Simulation summary

MgS (F-43m, #216)
functional: QSGW with the vertex
bandgap Eg (QSGW + vertex): 5.50 eV
lowest direct QP bandgap (QSGW incl. vertex correction): 5.50 eV

Ag2GeS3 (Cmc21, #36)
functional: QSGW with the vertex
bandgap Eg (QSGW + vertex): 1.99 eV
lowest direct QP bandgap (QSGW incl. vertex correction): 2.11 eV
expt.: band gap 2.04 eV (powder, UV-vis diffuse reflectance), smallest direct gap 2.13 eV (powder, UV-vis diffuse reflectance)

SnZrCl6 (R-3, #148)
functional: QSGW with the vertex
bandgap Eg (QSGW + vertex): 4.35 eV
lowest direct QP bandgap (QSGW incl. vertex correction): 4.47 eV

AlCaSiH (P3m1, #156)
functional: QSGW with the vertex
bandgap Eg (QSGW + vertex): 1.18 eV
lowest direct QP bandgap (QSGW incl. vertex correction): 1.80 eV

CaB2H8 (C2, #5)
functional: QSGW with the vertex
bandgap Eg (QSGW + vertex): 8.58 eV
lowest direct QP bandgap (QSGW incl. vertex correction): 9.15 eV

Zr2N2Se (P-3m1)
functional: QSGW with the vertex
bandgap Eg (QSGW + vertex): 1.48 eV
lowest direct QP bandgap (QSGW incl. vertex correction): 2.72 eV

MgSiAs2 (C222, #21)
functional: QSGW with the vertex
bandgap Eg (QSGW + vertex): 1.94 eV
lowest direct QP bandgap (QSGW incl. vertex correction): 1.94 eV
expt.: MgSiAs2 (I-42d): optical gap 1.83 eV (at an unstated temperature), band gap 1.83 eV

Sr3PCl3 (Pm-3m, #221)
functional: QSGW with the vertex
bandgap Eg (QSGW + vertex): 3.60 eV
lowest direct QP bandgap (QSGW incl. vertex correction): 3.60 eV

LiNaS (P4/nmm, #129)
functional: QSGW with the vertex
bandgap Eg (QSGW + vertex): 5.53 eV
lowest direct QP bandgap (QSGW incl. vertex correction): 5.53 eV

γ-LiBO2
functional: QSGW with the vertex
bandgap Eg (QSGW + vertex): 11.65 eV
lowest direct QP bandgap (QSGW incl. vertex correction): 11.72 eV
expt.: LiBO2 (P21/c): optical gap 7.56 eV (vacuum-UV transmission cutoff)